Simulation summary

Crystal & Space group & System & experimental value & Functional & Result \\
\hline
Mg4As2Te & Fd-3m & - & - & r2SCAN & modulus of elasticity in shear 25 GPa; Young modulus 65 GPa \\
ReSbO5 & I-4 & - & - & r2SCAN & density 4.93 g/cm³; ΔE vs. competing phases 93 meV/atom; E_coh per atom 5.03 eV per atom \\
TlCu2Te2 & I4/mmm & - & formation enthalpy = -94.3 kJ/mol (298 K, EMF) & r2SCAN+rVV10 & heat of formation -0.18 eV per atom \\
(011) YScCoRuGa2 surface & No. 26 & - & - & r2SCAN & r2SCAN molecular adsorption energy of N2 -1.61 eV \\
BiMg8RhSn14O40 & No. 6 & - & - & r2SCAN & density 5.59 g/cm³; ΔE vs. competing phases 75 meV/atom; E_coh per atom 4.82 eV per atom \\
Mn5Al8 & No. 217 & - & Mn5Al8 (R3m): formation enthalpy = -40.8 kcal/mol (298 K) & r2SCAN & heat of formation -0.28 eV per atom \\
RbFe12Co14Ga4 & No. 156 & - & - & r2SCAN & elongation of the equilibrium crystal shape 1; fraction of the Wulff shape covered by the predominant {hkl} family 73 %; weighted surface energy γ̄ (Wulff shape) 0.89 J/m^2 \\
Al20AsN19 & No. 6 & - & - & r2SCAN & modulus of elasticity in shear 121 GPa; Young modulus 301 GPa \\
RhPO4 & C2/m & (110) surface & - & r2SCAN & ionisation energy 5.99 eV \\
LiSc7Zn8 & No. 221 & - & - & r2SCAN & magnetization M 0.00 μ_B/atom \\
Ba3Cu2Ge2O3 & No. 139 & - & - & r2SCAN+rVV10 & modulus of elasticity in shear 40 GPa; Young modulus 103 GPa \\
titanium dioxide & No. 227 & - & TiO2 (P42/mnm): volume = 10.39 Å³/atom (diffraction) & r2SCAN & volume per atom 12.2 Å3/atom \\
Ag7(SeO3)4 & No. 1 & - & - & r2SCAN & density 6.12 g/cm³; ΔE vs. competing phases 23 meV/atom; E_coh per atom 3.34 eV per atom; density of states at the Fermi level 0.26 per eV per atom \\
BaPa3N3Te & P4/nmm & (001) surface & - & r2SCAN & γ_surf 0.19 J/m^2 \\
cotunnite-type stannous chloride & - & - & - & r2SCAN & electronic part of the relative permittivity at the r²SCAN level 4.73 \\
CrGeSbO6 & No. 102 & - & - & r2SCAN+U & volume per atom 10.3 Å3/atom \\